compound & symmetry & case & theory & cell volume per atom [Å³ per atom] & observed \\
\hline
IrSi$_{2}$ & Fm$\bar{3}$m & +2.4% uniaxial strain along [001] & r2SCAN & 15.3 & - \\
LaFe$_{3}$Sn$_{2}$ & P6/mmm & - & PBE & 19.5 & - \\
AgCd$_{2}$AlTe$_{4}$ & P1 & - & PBEsol & 32.1 & - \\
Ca$_{2}$Mg$_{4}$SbBi$_{3}$ & Cm & - & PBE & 30.2 & - \\
In$_{3}$AlN$_{4}$ & Pm & - & GFN1-xTB (tight binding) & 16.0 & - \\
Co5Ru3 & P-6m2 & - & PBE & 12.2 & - \\
10H-SiC & P3m1 & -2.4% uniaxial strain along [0001] & PET-OMat-S (machine-learned potential) & 10.3 & unstrained SiC (P3m1): volume = 10.34 Å³/atom (diffraction) \\
Ag$_{3}$Zn & Pm$\bar{3}$m & - & r2SCAN & 16.5 & - \\
Co$_{2}$Al & P$\bar{3}$m1 & - & EAM (force field) & 12.4 & - \\
Ba$_{2}$TiPbO$_{6}$ & Amm2 & - & r2SCAN & 14.6 & - \\
Sm2Mn3Si6 & Amm2 & - & PBE & 17.4 & - \\
HfMoO$_{4}$ & Pc & - & PBEsol & 10.8 & - \\
Ti$_{2}$HfCN$_{2}$ & Imm2 & -1% uniaxial strain along [100] & PBEsol & 10.2 & - \\
bct Sn & I4/mmm & - & PBE & 27.9 & volume = 29.51 Å³/atom (diffraction) \\
TaWMoN3 & R3 & - & optB88-vdW & 10.5 & - \\
TaWS2Se2 & C2/m & - & PBE+D3(BJ) & 19.2 & - \\
Ga$_{2}$NP & P$\bar{6}$m2 & - & PBE+D3(BJ) & 19.6 & - \\
InGaSb$_{2}$ & R$\bar{3}$m & - & PET-OMAD-S (machine-learned potential) & 25.2 & - \\
Sr$_{2}$TiN$_{2}$Br$_{2}$ & I4/mmm & at 5 GPa & PBE+rVV10L & 18.4 & - \\
Pt$_{2}$NCl & P4$_{2}$ & +1.5% biaxial strain in the (001) plane & PET-OMat-S (machine-learned potential) & 21.7 & - \\
simple cubic Bi & - & - & PBEsol & 33.3 & Bi (R-3m): volume = 35.07 Å³/atom (78 K, diffraction) \\
Ca2CuO3 & Immm & - & r2SCAN & 12.5 & volume = 12.56 Å³/atom (diffraction) \\
InGaAlP$_{3}$ & P3m1 & -2% biaxial strain in the (0001) plane & GFN1-xTB (tight binding) & 22.6 & - \\
Y$_{6}$AuCd & Pm$\bar{3}$ & at 6 GPa & MACE-MPA-0 (machine-learned potential) & 25.5 & - \\
MgSiPAs & R3m & +3% biaxial strain in the (0001) plane & PBE+D3(BJ) & 23.1 & - \\
MoCo$_{2}$ & Fd$\bar{3}$m & +1.2% biaxial strain in the (001) plane & PET-OMat-S (machine-learned potential) & 12.2 & - \\
YScIn$_{2}$N$_{4}$ & Pmmm & +3% uniaxial strain along [001] & PBE & 13.6 & - \\
YN & P$\bar{6}$m2 & - & PBE & 14.9 & YN (Fm-3m): volume = 14.50 Å³/atom (diffraction) \\
VRuSi & P$\bar{6}$2m & - & PBE & 13.7 & - \\
LaNbO$_{4}$ & P$\bar{4}$m2 & - & PBE & 12.8 & LaNbO4 (C2/c): volume = 13.95 Å³/atom (diffraction) \\
Ga$_{2}$TeS & P4/mmm & at 4 GPa & PET-OMat-S (machine-learned potential) & 21.2 & - \\
CoAl & P$\bar{6}$m2 & - & PET-OMat-S (machine-learned potential) & 12.3 & - \\